When Ga2In3P4Sb in Cm (+2.25% [100]/[010] shear strain) is calculated with r2SCAN (remark: without LO-TO splitting), the ω_max(Γ) is 356 1/cm. We ran rev-vdW-DF2 on MoWS3Se in P3m1 (uniaxial [0001] strain of +3.6%, laterally clamped) and found that its wavenumber of the lowest-lying optical phonon at the Brillouin zone centre (negative if imaginary) is 20.81 1/cm. We ran PBEsol on Na2InPb in F-43m and found that its volumetric mass density is 5.699 g/cm³, its mean NN distance is 3.266 Å, its a-axis lattice constant is 7.542 Å and its avg. NN distance at the In site (8 neighbors) is 3.266 Å. When Cs3Bi3Te2SSe3 in Cm is calculated with HISS, the θ_D from the mean sound velocity is 160.4 K. We ran PBEsol on Ga2BP3 in Cmc21 (+0.75% uniaxial strain along [010]) and found that its mean atomic volume is 17 Å^3/atom. When Ag4PdRh in Pmmm is calculated with SevenNet-0 (machine-learned potential), the VRH shear modulus G is 18.74 GPa, the Hill Young's modulus E_H is 53.04 GPa, the isotropic Poisson ratio (VRH) is 0.415, the speed of sound (longitudinal, polycrystalline) is 3.516 km/s, the polycrystalline shear wave velocity is 1.337 km/s and the θ_D from the mean sound velocity is 175.9 K. We ran r2SCAN on Zn5HgS4Se2 in P3m1 and found that its formation energy is -0.8 eV per atom. When 2H-TaS2 ([11-20] axis strained uniaxially by +3%) is calculated with LDA (VWN), the average DOS within approximately ±0.2 eV of the Fermi level is 0.808 states/eV per atom. When Ga2Ir2Gd in I4/mmm is calculated with PBEsol+U, the calculated bandgap energy is 0.0 eV. When NbAs2 in C2/m (-1.5% biaxial strain in the (100) plane) is calculated with r2SCAN (remark: without LO-TO splitting), the ω_max(Γ) is 297 1/cm. In the lab, unstrained NbAs2 (monoclinic, C2/m) shows a highest zone-centre phonon of 300 cm⁻¹ (single crystal, 10 K, polarized Raman scattering). When GaAlSc6Si4 in C2/m (-0.8% equibiaxial strain in (001)) is calculated with PBEsol (remark: without LO-TO splitting), the ω_max(Γ) is 403 1/cm. We ran DD-r²SCANH on Co2NbTaSi2 in P-4m2 and found that its calculated bandgap energy is 1.4 eV. When AgBC4N4 in P-43m ([001] axis strained uniaxially by -2%) is calculated with LDA, the strain-induced change in total energy is 0.200 meV atom⁻¹ and the uniaxial tensile stress (negative in compression) is -0.175 GPa. When BaSrCa2O2Se2 in P3m1 (on the lattice of BaSrCa2O2S2) is calculated with PBEsol, the calculated minimum direct band gap is 2.792 eV. We ran SCAN on RhKSe2 in R3m (+3% equibiaxial strain in (0001)) and found that its calculated bandgap energy is 1.1 eV. We ran PET-OMat-S (machine-learned potential) on PtZrGeSi in Pmn21 and found that its formation energy is -0.6 eV per atom.